Simulation summary

According to r2SCAN, the ordered Ga0.25Al0.75P0.25As0.75 (010) surface in Cm (6.0-Å-thick slab) has an ionization energy of 5.62 eV.
According to LDA, Al2LaLuO6 in I-42m has a hole eff. mass (directional harmonic avg.) of 1.090 m0.
According to PBE+D3(BJ), InTe in P63/mmc has a calculated direct band gap of 0.333 eV. Experimentally, InTe (P63/mmc) has a band gap of 1.8 eV (film, 2 layers, scanning tunnelling spectroscopy).
According to AM05, the (010) surface of NaAlO2 in Pna21 (7.1 Å film) (remark: doubtful: it includes the strain energy of another functional's geometry) has a surface energy per unit area of 1.48 J m⁻².
At the rev-vdW-DF2 level, a (0001) film of MgTiO3 (about 9 Å thick, with Sn for the outermost Ti) shows a conduction band minimum below the vacuum level of 3.98 eV.
At the PBE level, the β-CSi (110) surface (15.4 Å thick hydrogen-passivated film) shows an E_surf with the bulk solid and H2 molecules as reference states of -0.176 J m⁻².
According to optB86b-vdW, the MoSi (001) surface in P213 (9.7-Å-thick slab) has a calculated energy gap of 0.00 eV.
At the PBEsol+D3 level, the (100) surface of Ag3Sb in Pmmn (7.4 Å film) (remark: doubtful: it includes the strain energy of another functional's geometry) shows a surface energy per unit area of 1.12 J m⁻².
At the PBE+D3(BJ) level, a 2D form of ordered Hf0.5Zr0.5S1.25Se0.75 in Cm (number of layers: 2) shows a hole eff. mass (directional harmonic avg.) of 0.200 m0.
At the HSE06@PBE level, the (110) surface of Zn3SO2 in Cmc21 (15.3 Å film) shows an ionization energy of 7.51 eV.
At the optB86b-vdW level, ordered In0.5Ga0.5Se in P3m1 shows a calculated direct band gap of 0.280 eV.
At the PBEsol level, the ordered Si0.5Ge0.5 (010) surface in Cm (5.9 Å thick hydrogen-passivated film) shows a conduction band minimum below the vacuum level of 3.36 eV.